AsGaHNa (P63mc, #186) was studied in DSH, where its calculated bandgap energy equals 2.57 eV. Within evGW0@r2SCAN, Ca3F2Sn (Cmcm, #63) (at a pressure of 1 GPa) is found to have a calculated bandgap energy of 1.95 eV. N5Ti4 (I4/m, #87) was studied in MVS, where its reflectivity R(λ = 589 nm) equals 38.60 %, its RI at 589 nm equals 3.635, its extinction coefficient at 589 nm equals 1.482, its RI at 193 nm equals 2.167 and its extinction coefficient at 193 nm equals 1.921. AlCo7 (Fm-3m, #225) (+2.25% biaxial strain parallel to (001)) was studied in r²SCAN, where its magnetic moment equals 1.44 μB/atom. GaPt2 (P63/mmc, #194) (lattice parameters set to Pt2Al values) was studied in HSE, where its calculated bandgap energy equals 0.00 eV. LuOF (R-3m) was studied in r²SCAN, where its incompressibility equals 160 GPa. Within HSE, AgBaN (C2/c, #15) is found to have a calculated bandgap energy of 1.20 eV. CdSSeSn (Pmm2, #25) was studied in r2SCAN+rVV10, where its volume equals 24.0 Å³ per atom. AgAu2CaIn3Y2 (Cm, #8) was studied in PET-MAD-S 1.6 (machine-learned potential), where its v_t (polycrystal) equals 1.875 km s⁻¹ and its Debye temperature from elastic constants equals 219.1 K. Within GGA-PBEsol, NiSi (Pmmn, #59) (under +2.25% shear between [001] and [010]) is found to have an electronic density of states near the Fermi level (within about 0.2 eV) of 0.279 states/eV per atom, an average Fermi velocity of 5.886 10⁵ m/s, an E(ε) − E(0) of 2.306 meV/atom and a shear stress of 2.923 GPa. Within GGA-PBEsol, CdZnS2 (P-4m2) (+1.6% biaxial strain in the (110) plane, other dimensions held) is found to have a calculated bandgap energy of 1.24 eV. Within HSE, a 2D sheet of AlB3N2P2 (remark: doubtful) is found to have an electron affinity of 3.27 eV. Within DFT-LDA, Ge2Ni3Pd (P4mm, #99) is found to have a formation energy from the elements of -0.40 eV/atom. Within EAM (force field), Co3Fe3Pt2 (Fmmm, #69) is found to have a G_VRH of 44.19 GPa, an isotropic Young's modulus in the Voigt–Reuss–Hill (VRH) scheme of 122.5 GPa, a VRH Poisson's ratio of 0.386, a polycrystalline P-wave velocity of 4.294 km s⁻¹, a v_t (polycrystal) of 1.854 km s⁻¹ and a Debye temperature from elastic constants of 273.5 K. Within MACE-MPA-0 (machine-learned potential), Ag2MnSb2Te6 (C2/m, #12) is found to have a G_VRH of 12.19 GPa, an isotropic Young's modulus in the Voigt–Reuss–Hill (VRH) scheme of 32.57 GPa, a VRH Poisson's ratio of 0.335, a polycrystalline P-wave velocity of 2.742 km s⁻¹, a v_t (polycrystal) of 1.365 km s⁻¹ and a Debye temperature from elastic constants of 147.6 K. Within rVV10, BrRhTe (R3m, #160) is found to have a volume of 26.1 Å³ per atom. CuPPt5 (P4/mmm, #123) was studied in PET-OMat-S (machine-learned potential), where its lowest optical-branch frequency at the BZ center (negative for an imaginary mode) equals 52.01 cm⁻¹. Within HSE, CrInTe4 (P2/m, #10) ([010] axis strained uniaxially by -4.5%) (remark: doubtful: it relaxed to a cell whose proportions differ from the given one's by over 8%) is found to have a volume of 29.2 Å³ per atom. Within PBEsol+DMFT, CaCo3Ge3O12Si (R-3, #148) is found to have a maximum dynamically screened moment of a d shell in the paramagnetic state of 2.895 μB and a maximum instantaneous local moment of a d shell of 2.916 μB. Ge3S3SeZn (R3m, #160) was studied in BEEF-vdW (remark: doubtful: it includes the strain energy of another functional's geometry), where its formation energy from the elements equals -0.27 eV/atom. InN4ScY2 (Pmmm, #47) was studied in GGA-PBEsol, where its m_e* equals 0.21 m0. Within r²SCAN, Sc2In3Ga2N7 (I4mm) is found to have an a of 3.201 Å, a c of 31.49 Å, a density of 6.915 g cm⁻³, an average nearest-neighbor distance of 2.188 Å, a d_min(Sc–first shell) of 2.114 Å and a longest Sc–neighbour distance in the first coordination sphere of 2.349 Å. Within r²SCAN, AuCu2In2NiTi2 (P-4m2, #115) is found to have an incompressibility of 143 GPa. Within PET-OMat-S (machine-learned potential), Nb2Sb4Sn4TaV (I4mm, #107) (remark: without LO-TO splitting) is found to have a highest phonon wavenumber at q = 0 (without LO–TO splitting) of 248 cm⁻¹. Within r²SCAN, Si2TiW (Pmn21, #31) (-3.6% biaxial strain parallel to (010)) is found to have an electronic density of states near the Fermi level (within about 0.2 eV) of 0.622 states/eV per atom, an E(ε) − E(0) of 41.95 meV/atom and a mean in-plane stress (negative in compression) of -12.62 GPa. Al5CoCu2Ni2 (P4mm, #99) was studied in r²SCAN, where its formation energy from the elements equals -0.48 eV/atom. Within GGA-PBEsol, CuLa3PbS7 (P63, #173) (remark: doubtful) is found to have a ⟨ε_∞⟩ of 9.675 and a static refractive index n(0) averaged over directions of 3.111. Within GGA-PBEsol, YCoGe (P63/mmc) is found to have a calculated bandgap energy of 0.00 eV. Experimentally, YCoGe (Pnma) has a band gap of 0 eV (a metal, no gap). Within DFT-LDA, H6LiMnTl2 (P-3m1, #164) is found to have a volume of 10.8 Å³ per atom. C8H7Cl4N2O2 (P21/m, #11) (at a pressure of 1.5 GPa) was studied in DFT-LDA, where its volume equals 10.1 Å³ per atom. In experiments on C8H7Cl4N2O2 (P21/m) at ambient pressure, the volume is 11.99 Å³/atom (100 K, diffraction). Within mBJ, I2SeSr2 (R-3m, #166) is found to have a m_e* of 0.88 m0. CaGa2 (R-3m, #166) was studied in SCAN, where its electronic density of states near the Fermi level (within about 0.2 eV) equals 0.523 states/eV per atom and its average Fermi velocity equals 6.862 10⁵ m/s.